Simulation summary

Calculations on cadmium(II) sulfide (CdS) (#186) with HSE06 yield a calculated minimum vertical band gap of 2.241 eV. In the lab, CdS (zincblende, F-43m) shows a band gap of 2.4 eV (300 K, direct). Calculations on LiPGeO4 (#82) with r2SCAN yield a calculated minimum vertical band gap of 3.294 eV. Calculations on InAl2P2As (#156) with revPBE yield a calculated minimum vertical band gap of 1.779 eV. Calculations on alpha-germanium monotelluride (#160) (at a pressure of 1.5 GPa) with B3LYP yield a calculated minimum vertical band gap of 1.062 eV. Calculations on CsCl-type muriate of potash with PBEsol0 yield a calculated minimum vertical band gap of 7.310 eV. Experiment gives KCl (rocksalt, Fm-3m) a band gap of 8.4 eV. With HSE06, we obtain for cubic boron monoarsenide (#216) ((001) plane strained biaxially by -1.5%) a calculated minimum vertical band gap of 4.079 eV. Experimentally, unstrained BAs (F-43m) has a smallest direct gap of 4.12 eV (298 K, ellipsometry). With GW (G0W0@PBE), we obtain for vacancy-ordered double perovskite Rb2SnCl6 (Fm-3m) (at 1 GPa) a calculated minimum vertical band gap of 4.912 eV. Experimentally, Rb2SnCl6 (Fm-3m) at ambient pressure has an optical gap of 4.42 eV (powder, diffuse reflectance). With PBEsol, we obtain for rock-salt rubidium bromide a calculated minimum vertical band gap of 4.227 eV. Measurements on it find a band gap of 7.4 eV (rocksalt). With r2SCAN, we obtain for c-boron monophosphide ((001) plane strained biaxially by -2.4%) a calculated minimum vertical band gap of 3.470 eV. Measurements on BP (F-43m) find a smallest direct gap of 4.25 eV (film, photo- and electroreflectance). Calculations on GaBP2 (#160) ((0001) plane strained biaxially by +3%) with PBE0@PBE yield a calculated minimum vertical band gap of 2.440 eV. With HSE06@PBE, we obtain for BN (F-43m) (-1% biaxial strain in the (111) plane) a calculated minimum vertical band gap of 10.44 eV. Experiment gives BN (hexagonal (h-BN), P63/mmc) a smallest direct gap of 6.4 eV (film, 300 K, photocurrent spectroscopy). Calculations on Ca3NSb (Pm-3m) (-0.8% uniaxial strain along [001]) with HSE06 yield a calculated minimum vertical band gap of 1.058 eV. Calculations on rhombohedral barium titanium oxide (#160) (ε_[0001] = +1.5%, uniaxial) with HSE06 yield a calculated minimum vertical band gap of 4.166 eV. In the lab, unstrained BaTiO3 (tetragonal, P4mm) shows a smallest direct gap of 3.05 eV (single crystal, 298 K, from k^2 extrapolation, optical absorption edge). With HSE06@PBE, we obtain for zinc-blende ZnS (#216) (ε_[001] = -1.5%, uniaxial) a calculated minimum vertical band gap of 3.369 eV. In experiments on unstrained ZnS (zincblende, F-43m), the band gap is 3.68 eV (300 K). With B3LYP, we obtain for ScAlN2 (P4/mmm) (+1.2% uniaxial strain along [110]) a calculated minimum vertical band gap of 2.292 eV. With GW (G0W0@PBE), we obtain for antifluorite dilithium selenide a calculated minimum vertical band gap of 5.092 eV. Calculations on BaAlGeH (P3m1) (+1% biaxial strain in the (0001) plane) with r2SCAN yield a calculated minimum vertical band gap of 1.366 eV. With HSE06@PBE, we obtain for HInO2 (#31) a calculated minimum vertical band gap of 3.576 eV. As measured, it has an optical gap of 3.7 eV (at an unstated temperature, by diffuse reflectance, on a powder). With PBE, we obtain for MgZnO2 (#156) a calculated minimum vertical band gap of 1.822 eV. When MgZnO2 (alloy, P63mc) is measured, the band gap is 4.5 eV (film). Calculations on Ruddlesden-Popper distrontium titanate (ε_[001] = -1%, uniaxial) with PBE0 yield a calculated minimum vertical band gap of 4.405 eV. With GW (G0W0@LDA), we obtain for BeZn2S2Se (#156) ((0001) plane strained biaxially by +3%) a calculated minimum vertical band gap of 2.854 eV. With RPBE+D3, we obtain for In2AlN3 (#44) a calculated minimum vertical band gap of 0.617 eV. Calculations on magnesium sulphide (MgS) (#186) with HSE06 yield a calculated minimum vertical band gap of 4.569 eV. With PBEsol+D3(BJ), we obtain for beta-cadmium indium selenide (#82) a calculated minimum vertical band gap of 0.848 eV. As measured, it has a smallest direct gap of 1.49 eV (β, absorption edge).